Computed values

rhombohedral vanadium sulfide (VS2) (space group R-3m, no. 166), (0001) in-plane biaxial strain of +0.8%
functional: r2SCAN+rVV10
net magnetic moment: 0.3 μB per atom

L12 Ni3Mn, (001) in-plane biaxial strain of +0.8%
functional: DFT (LDA)
net magnetic moment: 1.1 μB per atom
experiment: unstrained Ni3Mn (Cu3Au type, Pm-3m): saturation moment per atom 1.1 μB (0 K, ordered)

hexagonal cerium copper germanide (CeCuGe) (space group P63/mmc, no. 194), biaxially strained by +1.6% in the (0001) plane, cell otherwise fixed
functional: r2SCAN-L
net magnetic moment: 0.3 μB per atom
experiment: unstrained CeCuGe (P63/mmc): saturation moment per atom 0.4 μB (powder, 4.2 K, magnetization to 35 T extrapolated to zero field)

TiMnTe4 (space group P-3m1)
functional: DFT (LDA)
net magnetic moment: 0.4 μB per atom

rhombohedral Cr2MoFe intermetallic (space group R-3m, no. 166)
functional: AM05
net magnetic moment: 0.0 μB per atom

rhombohedral manganese platinum bromide (MnPtBr6) (space group R-3, no. 148)
functional: DFT (PBEsol)
remark: not the ground state
net magnetic moment: 0.6 μB per atom

trigonal Eu2O2Se (space group P-3m1, no. 164), -2% strain applied along the [11-20] axis
functional: PBEsol+SOC
net magnetic moment: 2.4 μB per atom

HfZrMn4 (space group F-43m), +1% uniaxial strain along [110]
functional: DFT (PBEsol)
net magnetic moment: 0.5 μB per atom